Simulation summary

When Cu2SnSTe2 [Imm2, no. 44] is calculated with PET-OMat-S (machine-learned potential), the formation energy from the elements is -0.19 eV/atom.
When Hf2Ni3CuGa2 [P3m1, no. 156] is calculated with PBEsol, the formation energy from the elements is -0.56 eV/atom.
We ran PBEsol on MgAl2Se4 [I-4] and found that its formation energy from the elements is -0.95 eV/atom.
When PNBrCl [Cm] (2 + 2 superlattice) is calculated with PET-MAD-S 1.6+D3(BJ) (machine-learned potential), the formation energy from the elements is -0.67 eV/atom.
We ran revTPSS on SrPtSn2Ge [I4mm] (remark: doubtful: it includes the strain energy of another functional's geometry) and found that its formation energy from the elements is -0.69 eV/atom.
When Lu3AlO [Pm-3m, no. 221] is calculated with PBEsol, the formation energy from the elements is -1.35 eV/atom.
We ran RPA@PBEsol on VRu2Zn [Fm-3m, no. 225] (remark: doubtful: it includes the strain energy of another functional's geometry) and found that its formation energy from the elements is -0.23 eV/atom.
When CdZn2SeTe2 [C222, no. 21] is calculated with r²SCAN+SOC (remark: doubtful: it includes the strain energy of another functional's geometry), the formation energy from the elements is -0.47 eV/atom.
We ran AM05 on BaAu3Ga [I4mm, no. 107] (remark: doubtful: it includes the strain energy of another functional's geometry) and found that its formation energy from the elements is -0.48 eV/atom.
We ran r²SCAN on 2H delafossite YCuO2 and found that its formation energy from the elements is -2.64 eV/atom.
We ran PBEsol on Ca2ZrSiO6 [P4/mmm, no. 123] (1 + 1 superlattice) and found that its formation energy from the elements is -3.00 eV/atom.
We ran r²SCAN on LiScS2 [P3m1] and found that its formation energy from the elements is -2.01 eV/atom.
When Pt3PdCoNiSi3Ge3 [P1] (2 + 2 superlattice) is calculated with HSE06, the formation energy from the elements is -0.46 eV/atom.
When CrWB8 [Pmn21, no. 31] (2 + 2 superlattice) is calculated with PET-OMat-S (machine-learned potential), the formation energy from the elements is -0.17 eV/atom.
We ran PET-MAD-S 1.6 (machine-learned potential) on TiW [Pm-3m, no. 221] and found that its formation energy from the elements is 0.03 eV/atom.
When Co2ZrSiGe [Cmmm, no. 65] (1 + 1 superlattice) is calculated with AM05 (remark: doubtful: it includes the strain energy of another functional's geometry), the formation energy from the elements is -0.74 eV/atom.
When Cu3Ti-type Cu3Sn is calculated with AM05 (remark: doubtful: it includes the strain energy of another functional's geometry), the formation energy from the elements is -0.03 eV/atom. Experiment gives it a formation enthalpy of -32.8 kJ/mol (orthorhombic Cu3Ti type).
We ran r²SCAN on AlB2-type CaSi2 [P6/mmm] and found that its formation energy from the elements is -0.33 eV/atom. When CaSi2 (R-3m) is measured, the formation enthalpy is -151 kJ/mol.
We ran PBEsol on Heusler MnCo2Ge and found that its formation energy from the elements is -0.28 eV/atom. In the lab, it shows a formation enthalpy of -127 kJ/mol (give or take 0.031, at 298 K, by direct synthesis calorimetry).
When PbTiS3 [Pm-3m, no. 221] is calculated with r²SCAN, the formation energy from the elements is -0.96 eV/atom.
When Zr2C [P-3m1, no. 164] is calculated with LDA (remark: doubtful: it includes the strain energy of another functional's geometry), the formation energy from the elements is -0.66 eV/atom.
When Sc2NiPd [P4/mmm, no. 123] (2 + 2 superlattice) is calculated with OFR2 (remark: doubtful: it includes the strain energy of another functional's geometry), the formation energy from the elements is -0.68 eV/atom.
We ran PBEsol on BaSrNi2Zn2Si2Ge2 [P2, no. 3] (2 + 2 superlattice) and found that its formation energy from the elements is -0.42 eV/atom.
When SrHgBi [P63mc, no. 186] is calculated with optB88-vdW (remark: doubtful: it includes the strain energy of another functional's geometry), the formation energy from the elements is -0.56 eV/atom.
When LN-type ZnTiO3 is calculated with MACE-MPA-0+D3(BJ) (machine-learned potential), the formation energy from the elements is -2.55 eV/atom. In the lab, ZnTiO3 (R-3) shows a formation enthalpy of -309.1 kcal/mol, or -2.681 eV/atom (298 K).
When Sc8FeRuCo2 [P21212, no. 18] (2 + 2 superlattice) is calculated with PBEsol, the formation energy from the elements is -0.26 eV/atom.
When Hf4ZnSn [P4/mmm, no. 123] (1 + 1 superlattice) is calculated with r²SCAN, the formation energy from the elements is -0.20 eV/atom.
We ran RPA@r²SCAN on MgYCuP2 [P3m1, no. 156] and found that its formation energy from the elements is -1.07 eV/atom.
When Heusler TaCo2Al is calculated with PET-OMat-S (machine-learned potential), the formation energy from the elements is -0.47 eV/atom.
We ran PBEsol on HfTiTe3 [P21/m] and found that its formation energy from the elements is -0.77 eV/atom.
When NiIr2Si2 [P-3m1, no. 164] is calculated with r²SCAN+rVV10, the formation energy from the elements is -0.57 eV/atom.
We ran LDA on YPtPdIn [P63mc, no. 186] (remark: doubtful: it includes the strain energy of another functional's geometry) and found that its formation energy from the elements is -0.92 eV/atom.